Calculated properties

We ran PBE+D3(BJ) on B₃N₄Sc in #25 and found that its cell volume per atom is 10.0 Å³ per atom.
We ran r²SCAN on Al₂PSb in #156 (-1.5% uniaxial deformation along [112̄0], cell otherwise fixed) and found that its average nearest-neighbor distance is 2.445 Å, its distance from antimony to the closest atom in its first coordination shell is 2.579 Å and its longest Sb bond length in the first coordination shell is 2.657 Å.
When Ni₂Si₂Y in #139 is calculated with PBEsol, the cell volume per atom is 14.6 Å³ per atom. Experiment gives it a volume of 14.97 Å³/atom (diffraction).
When CoOPdSe in #160 is calculated with PBEsol, the cell volume per atom is 13.7 Å³ per atom.
We ran PBEsol on Al₃As₅In₂ in #119 (sheared by +2.25% between the [100] and [001] axes) and found that its strain energy is 1.710 meV per atom and its shearing stress is 0.980 GPa.
When CSi₇ in #38 (biaxially strained by -1.2% in the (001) plane) is calculated with LDA, the density of electronic states g(E) within roughly 0.2 eV on either side of the Fermi level is 0.092 states/eV per atom.
We ran PET-OMat-S (machine-learned potential) on Si3C2Sn in I-4m2 (remark: without LO-TO splitting) and found that its maximum zone-center phonon frequency (no LO-TO splitting) is 795 cm-1.
We ran PBEsol on AgBiO₂ in #12 and found that its cell volume per atom is 18.0 Å³ per atom.
When hafnium dioxide (HfO₂) in #29 (biaxially strained by -0.75% in the (001) plane) is calculated with CHGNet 0.3.0 (machine-learned potential), the cell volume per atom is 11.2 Å³ per atom. As measured, unstrained HfO2 (P21/c) has a volume of 11.53 Å³/atom (diffraction).
We ran SCAN on cadmoselite (cadmium(II) selenide) (relaxed from Cmc2_1) and found that its theoretical minimum direct band gap is 0.988 eV. In the lab, it shows a band gap of 1.7 eV (300 K).
When trihafnium tetranitride (Hf₃N₄) in #220 is calculated with PBEsol, the static k value is 13.8. When Hf3N4 (amorphous) is measured, the static permittivity is 30 (film, grown by atomic layer deposition).
When RbLiTaNbO6 in R3 (on the lattice of KLiTaNbO6) is calculated with PBEsol, the c33 is 218.0 GPa, the c44 is 7.90 GPa and the Poisson's ratio from the Hill-averaged bulk and shear moduli is 0.326.
When Cd₃S₂Se in #156 (uniaxially strained by -1% along [0001]) is calculated with MACE-MPA-0 (machine-learned potential), the strain energy is 0.519 meV per atom and the σ (uniaxial, tension positive) is -0.584 GPa.
When Li2CaSiO4 in P3121 (+1.2% uniaxial strain along [0001]) is calculated with PET-OMat-S (machine-learned potential), the cell volume per atom is 11.0 Å³ per atom. Measurements on unstrained Li2CaSiO4 (I-42m) find a volume of 10.33 Å³/atom (diffraction).
We ran r2SCAN+rVV10 on C₂HfN₃Nb₄ in #160 (+1.6% biaxial strain parallel to (0001), zero out-of-plane strain) and found that its theoretical bandgap is 0.00 eV.
When α-cristobalite silicon(IV) oxide in #92 is calculated with PBE0@PBE, the theoretical bandgap is 8.09 eV. As measured, SiO2 (P3221) has an optical gap of 8.5 eV (the onset of absorption, not the exciton's peak, at 80 K, by optical absorption, on a single crystal).
When Co₇Ge₆Ti₄ in #229 is calculated with PBE (remark: doubtful: it includes the strain energy of another functional's geometry), the formation energy per atom is -0.43 eV per atom.
When BrPRu in #187 (under 1 GPa) is calculated with HSE03, the largest local magnetic moment (spin contribution) is 3.027 μ_B.
When SSeW in #8 (biaxially strained by -0.8% in the (100) plane) is calculated with PBE+D3(BJ), the lattice parameter along the a axis is 25.65 Å, the unit-cell parameter b is 3.191 Å, the c-axis length is 5.523 Å, the ρ is 8.872 g/cm3, the average nearest-neighbor distance is 2.445 Å and the distance from tungsten to the closest atom in its first coordination shell is 2.400 Å.
When Mo₃S₈W in #44 is calculated with PBE+D3(BJ), the longest S bond length in the first coordination shell is 2.406 Å.
When Hf3TiSe8 in C2/m is calculated with r2SCAN+D3(BJ), the theoretical bandgap is 0.30 eV.
We ran PBE+D3(BJ) on HfS₄Sn in #156 and found that its theoretical bandgap is 1.07 eV.
When Na₄O₃Sn in #9 (biaxially strained by -1.6% in the (100) plane) is calculated with PBEsol+D3(BJ), the CBM effective mass is 1.47 m0.
When AlGaN₂ in #156 (P3m1 ordering, 17% unlike pairs) is calculated with BLYP, the theoretical bandgap is 2.83 eV.
We ran PBEsol on GeO₆Si₂ in #5 and found that its CBM effective mass is 0.52 m0.
We ran rev-vdW-DF2 on GaInS₂ in #156 and found that its hole eff. mass (directional harmonic avg.) is 0.327 m0.
We ran PET-OMat-S (machine-learned potential) on In5P3As2 in R3m and found that its wavenumber of the lowest-lying optical phonon at the Brillouin zone centre (negative if imaginary) is 33.62 cm-1.
We ran rev-vdW-DF2 on NbS₂Se₂Sn in #156 and found that its ρ is 5.467 g/cm3, its average nearest-neighbor distance is 2.598 Å, its lattice parameter along the a axis is 3.530 Å, its c-axis length is 12.20 Å and its mean distance between the niobium site and the 6 closest atoms is 2.574 Å.
We ran PBE on FeIn₂MnO₆ in #187 and found that its largest local magnetic moment (spin contribution) is 3.943 μ_B.
When Mo₃Se₈W in #44 (biaxially strained by +0.8% in the (010) plane) is calculated with PBE+D3(BJ), the cell volume per atom is 20.0 Å³ per atom.
When Ge₂O₆SnTi in #25 is calculated with revPBE (remark: doubtful: it includes the strain energy of another functional's geometry), the formation energy per atom is -1.52 eV per atom.
We ran LDA on MnTe₂Zn in #47 (biaxially strained by +1.5% in the (010) plane) and found that its density of electronic states g(E) within roughly 0.4 eV on either side of the Fermi level is 0.415 states/eV per atom, its largest local magnetic moment (spin contribution) is 3.730 μ_B, its strain energy is 3.386 meV per atom and its average in-plane stress (σxx + σyy)/2 (tensile > 0) is 1.662 GPa.